[PBEsol] Mg₂RuGa (space group #194): volume = 17.3 Å³ per atom
[EAM (force field)] Pd₅Pt₄ (space group #12): lowest optical phonon at the zone centre (negative if imaginary) = 69.12 cm⁻¹
[HSE06] omega-phase Ti, uniaxial strain ε = -0.5% along [0001]: volume = 16.9 Å³ per atom [experiment: unstrained Ti (P63/mmc): volume = 17.64 Å³/atom (diffraction)]
[SevenNet-0 (machine-learned potential)] MnNiTe (space group R3m): bulk modulus = 108 GPa
[PET-OMAD-S (machine-learned potential)] Ir₈Li₃HgGe₄ (space group #139): bulk modulus = 168 GPa
[r2SCAN] Zr2Co2Li (space group Immm), -3% uniaxial strain along [010]: energy relative to the unstrained cell = 6.300 meV/atom, uniaxial stress, positive in tension = -4.118 GPa
[PBEsol] PbPdPt₂O₆ (space group #65) (remark: without LO-TO splitting): top optical phonon = 633 cm⁻¹
[PET-OMat-S (machine-learned potential)] Cu₃CoPt₂Ni₂ (space group #47): lowest optical phonon at the zone centre (negative if imaginary) = 86.31 cm⁻¹
[rev-vdW-DF2] ScGe₂ (space group #63), -0.8% equibiaxial strain in (001): density of states within about 0.2 eV of the Fermi level = 0.397 states/eV per atom
[HSE06] NbGeO₄ (space group #82), same cell size and shape as VGeO₄: density of states within about 0.2 eV of the Fermi level = 0.397 states/eV per atom
[r2SCAN] Ba2YFe3O8 (space group P4/mmm), -2.25% biaxial strain in the (100) plane: net moment = 1.03 μB per atom
[r2SCAN] Sc₂TeS (space group #160), +2% equibiaxial strain in (10-10) (remark: doubtful: the k-mesh, or the interpolation on it, may be too coarse): density of states within about 0.2 eV of the Fermi level = 0.226 states/eV per atom, mean Fermi velocity = 2.698 10⁵ m/s